orthorhombic Al₃SbO₆ in Cmc2₁
functional: r²SCAN+rVV10
theoretical direct band gap: 3.13 eV

tetragonal silver thiogallate in I4/mcm
functional: DFT (r2SCAN)
volume per atom: 20 Å3/atom
observed: AgGaS2 (I-42d): volume 21.30 Å³/atom (diffraction)

tetragonal Fe₂PdAg in P4/mmm
functional: DFT (r2SCAN)
volume per atom: 14 Å3/atom

orthorhombic La₂PrScSe₆ in Pnnm, spin polarisation off
functional: DFT (r2SCAN)
volume per atom: 27 Å3/atom

Y2Zr4O11 in Cc
functional: DFT (r2SCAN)
ρ_calc: 5.75 g/cm³
energy relative to the most stable decomposition products: -8 meV per atom
crystal binding energy relative to isolated atoms: 7.47 eV per atom
observed: Zr0.8Y0.4O2.2 (alloy, cubic, Fm-3m): density 5.75 g/cm³ (single crystal, 298 K)

monoclinic Hf₂TiN₄ in P2/c
functional: DFT (r2SCAN)
ρ_calc: 8.78 g/cm³
crystal binding energy relative to isolated atoms: 6.98 eV per atom

monoclinic CuPd₂F₆ in P2₁/c, (10-2) surface plane
functional: r²SCAN+rVV10
surface energy γ: 0.7 J m⁻²

triclinic Cs₂AgO(NO₃) in P1, spin polarisation off
functional: DFT (r2SCAN)
ρ_calc: 4.35 g/cm³
crystal binding energy relative to isolated atoms: 3.47 eV per atom

monoclinic Be₂GeON₂ in C2
functional: DFT (r2SCAN)
theoretical direct band gap: 4.06 eV

tetragonal dinickel boride in I4/mcm, (111) surface plane, spin polarisation off
functional: DFT (r2SCAN)
workfunction: 5.0 eV

orthorhombic LaHfNbO₅ in Pbam
functional: DFT (r2SCAN)
total magnetic moment per atom: 0.0 μB per atom

triclinic Cu₆ZnSn in P-1
functional: DFT (r2SCAN)
ρ_calc: 8.13 g/cm³
energy relative to the most stable decomposition products: 21 meV per atom
crystal binding energy relative to isolated atoms: 3.53 eV per atom
N(EF): 0.27 per eV per atom

KAgNiF6 in F-43m
functional: r²SCAN+U
shear modulus μ: 40 GPa
Young's modulus of elasticity: 103 GPa

trigonal Li₂Fe₂Os₂O₉ in P-3c1
functional: DFT (r2SCAN)
ρ_calc: 7.16 g/cm³
energy relative to the most stable decomposition products: 29 meV per atom
crystal binding energy relative to isolated atoms: 5.17 eV per atom

triclinic Mg₃NbO₅ in P1
functional: DFT (r2SCAN)
formation energy from the elements: -2.9 eV per atom

rhombohedral Fe₇CoRh₆ in R-3, (02-21) surface plane
functional: DFT (r2SCAN)
surface energy γ: 2.4 J m⁻²